{"formula": "Te2Se", "sg": "No. 160", "xc": "HSE06+D3", "mean atomic volume [A^3/atom]": 29}
{"formula": "ScGeTe3", "sg": "No. 148", "case": "carriers: electrons", "xc": "HSE06 with spin-orbit coupling where it matters, at 300 K", "electron density-of-states effective mass (HSE06) [m₀]": 2.94}
{"formula": "P-phase NaNbO3", "sg": "Pbcm", "xc": "DD-r²SCANH with spin-orbit coupling", "calculated band-gap energy [eV]": 4.5, "measured": "band gap 3.78 eV (295 K, spectroscopic ellipsometry)"}
{"formula": "pyrochlore Cd2Nb2O7", "xc": "r²SCANh", "calculated band-gap energy [eV]": 3.4}
{"formula": "Cs2LiCu5Se6", "sg": "Pmn21", "xc": "r²SCAN", "mean atomic volume [A^3/atom]": 23}
{"formula": "CsFe2Te2 (cesium iron telluride)", "sg": "No. 65", "xc": "r²SCAN", "ρ [g/cc]": 5.69, "formation energy ΔEcp relative to the most competing phases [meV atom⁻¹]": 73, "cohesive energy [eV/atom]": 3.39}
{"formula": "SbO2", "sg": "No. 155", "xc": "r²SCAN+rVV10", "mean atomic volume [A^3/atom]": 14, "measured": "SbO2 (Pna21): volume 12.90 Å³/atom (diffraction)"}
{"formula": "Ba2GeSb4S10", "sg": "P42/mbc", "xc": "r²SCAN+rVV10", "MFP below which phonons contribute 50% of κ_lat at room temperature (r²SCAN, BTE) [nm]": 20.0, "relative weight of four-phonon processes in the scattering of heat-conducting phonons at room temperature (r2SCAN Boltzmann transport) [%]": 10.9}
{"formula": "MgAlON", "sg": "No. 160", "case": "temperature: 300, grain: 20", "xc": "Boltzmann equation in PET-MAD, on a structure that the potential relaxed and DFT didn't", "direction-averaged κL for 20 nm grains at room temperature from the phonon BTE with an MLIP [W/(m·K)]": 25.78}
{"formula": "Hf6CN(0001) surface", "sg": "No. 163", "xc": "r²SCAN", "work function Φ [eV]": 4.5}
{"formula": "Cu5V2O8 (copper vanadium oxide)", "sg": "No. 14", "xc": "r²SCAN+U", "remark": "the magnetic order is undecided", "largest local moment [μB]": 0.59, "net magnetization [T]": 0.06, "min(E_non-FM) − EFM [meV per magnetic atom]": 0.0}
{"formula": "W-Os-Ir compound WOs2Ir", "sg": "No. 63", "xc": "r²SCAN", "bulk modulus [GPa]": 391}
{"formula": "Cs4Cu2BiP (cesium copper bismuth phosphide)", "sg": "No. 38", "xc": "r²SCAN", "ρ [g/cc]": 4.98, "formation energy ΔEcp relative to the most competing phases [meV atom⁻¹]": 44, "cohesive energy [eV/atom]": 2.39}
{"formula": "NaBi3", "sg": "P4/mmm", "xc": "r²SCAN, from the optical spectrum", "Drude plasma frequency [eV]": 8.64}
{"formula": "Mg-In-Ga compound Mg5In2Ga", "sg": "No. 140", "case": "(001) face", "xc": "r²SCAN", "surface energy γ [J/m2]": 0.6}
{"formula": "MnZrCl4 (manganese zirconium chloride)", "sg": "No. 156", "xc": "r²SCAN+U+rVV10", "net magnetic moment μ [Bohr magnetons per atom]": 0.0}
{"formula": "Ca2ZnAs2 (calcium zinc arsenide)", "sg": "No. 36", "xc": "HSE06", "net magnetic moment μ [Bohr magnetons per atom]": 0.0}
{"formula": "NaSc5Ni4Bi4Te2", "sg": "No. 156", "case": "temperature: 300", "xc": "Boltzmann equation in PET-MAD, on a structure that the potential relaxed and DFT didn't", "orientationally averaged κph at room temperature from the BTE with MLIP force constants [W/(m·K)]": 3.18, "phonon thermal conductivity in the direction of highest conductivity at room temperature from Boltzmann transport calculations with an ML potential [W/(m·K)]": 4.23, "lowest directional lattice thermal conductivity at room temperature from the Boltzmann transport equation with a machine-learning interatomic potential [W/(m·K)]": 1.08, "ratio of maximum to minimum directional lattice thermal conductivity at room temperature from the Boltzmann transport equation with a machine learning interatomic potential": 3.92, "isotropic average of κl at room temperature in the absence of isotopic disorder (MLFF-based Boltzmann transport calculation) [W/(m·K)]": 3.21, "average fractional linewidth Γ/ω at room temperature from the phonon BTE with an ML potential [%]": 1.33}
{"formula": "TaSi2N4", "sg": "No. 160", "xc": "r²SCAN", "remark": "the magnetic order is undecided", "largest local moment [μB]": 0.30, "net magnetization [T]": 0.14, "magnitude of the spin polarisation of the Fermi-level density of states [%]": 76, "min(E_non-FM) − EFM [meV per magnetic atom]": 0.0}
{"formula": "LaNbO4 (lanthanum niobium oxide)", "sg": "No. 14", "xc": "r²SCAN", "net magnetic moment μ [Bohr magnetons per atom]": 0.0}
{"formula": "CaCo2B2", "sg": "I4/mmm", "xc": "r²SCAN", "formation enthalpy [eV/atom]": -0.3}
{"formula": "B1 RbH", "xc": "r²SCAN with independent particles and HSE06's gap, at long wavelengths", "zero-frequency birefringence at the independent-particle level": 0.000, "index of refraction n(λ → ∞) at the independent-particle level": 1.60}
{"formula": "Sc5GeSe5", "sg": "C2/m", "case": "(101) surface", "xc": "r²SCAN", "surface energy γ [J/m2]": 0.6}
{"formula": "zircon (ZrSiO4)", "xc": "r²SCAN, from the elastic constants", "longitudinal sound velocity vl (polycrystalline average) [km/s]": 8.91, "S-wave velocity VS of the polycrystalline aggregate [km/s]": 4.79, "Debye temperature θD calculated from elastic constants [K]": 708, "measured": "longitudinal speed of sound 8.935 km/s (zircon, single crystal, 298 K, Hill average from single-crystal elastic constants, ultrasonic pulse), transverse speed of sound 4.828 km/s (zircon, single crystal, 298 K, Hill average from single-crystal elastic constants, ultrasonic pulse), Debye temperature 718 K (single crystal, from elastic constants, mean sound speed from measured single-crystal elastic constants)"}
{"formula": "Y4TaN5", "sg": "I4/m", "xc": "r²SCAN", "mean atomic volume [A^3/atom]": 14}
{"formula": "Ba2ZnN2 (barium zinc nitride)", "sg": "No. 139", "case": "temperature: 600, bands: hse06, carriers: electrons, doping: 19", "xc": "phonons at Γ and the response to a field (r²SCAN)", "εs (AMSET input)": 28.6, "effective polar optical phonon energy ħω_po [meV]": 36}
{"formula": "fluorite-type CoSi2", "sg": "Fm-3m", "xc": "r²SCAN", "orientationally averaged coefficient of linear thermal expansion αL at room temperature from fully quasiharmonic r²SCAN calculations [ppm/K]": 8.5, "absolute ratio of negative- to positive-Grüneisen mode contributions to thermal expansion at room temperature, calculated with r²SCAN [%]": 0.00, "measured": "linear thermal expansion coefficient 10.14 10⁻⁶/K"}
{"formula": "Zn2SiO4", "sg": "No. 148", "xc": "GGA-PBEsol", "shear modulus μ [GPa]": 34, "Young's modulus (Y) [GPa]": 95}
{"formula": "Hf2MoTe2 (hafnium molybdenum telluride)", "sg": "No. 139", "case": "(001) face", "xc": "r²SCAN+rVV10", "surface energy γ [J/m2]": 0.2}
{"formula": "Y3BiO3 (yttrium bismuth oxide)", "sg": "No. 136", "case": "temperature: 300", "xc": "Boltzmann equation in PET-MAD, on a structure that the potential relaxed and DFT didn't", "average fractional linewidth Γ/ω at room temperature from the phonon BTE with an ML potential [%]": 12.74}
{"formula": "Al2Th2O5S2", "sg": "No. 139", "xc": "r²SCAN", "mean atomic volume [A^3/atom]": 15}
{"formula": "CdSc2O4", "sg": "Fd-3m", "case": "temperature: 300", "xc": "Boltzmann equation in r²SCAN", "average κL (r2SCAN, 300 K) [W/(m·K)]": 13.6, "minimum over directions of the lattice thermal conductivity κl at room temperature from r2SCAN Boltzmann transport [W/(m·K)]": 13.61, "κph anisotropy ratio (max/min, 300 K, r2SCAN-BTE)": 1.00, "mean relative spectral width of the phonon modes at room temperature from Boltzmann transport theory at the r²SCAN level [%]": 1.52, "off-diagonal fraction κOD/κL at room temperature (BTE, r2SCAN) [%]": 5.17}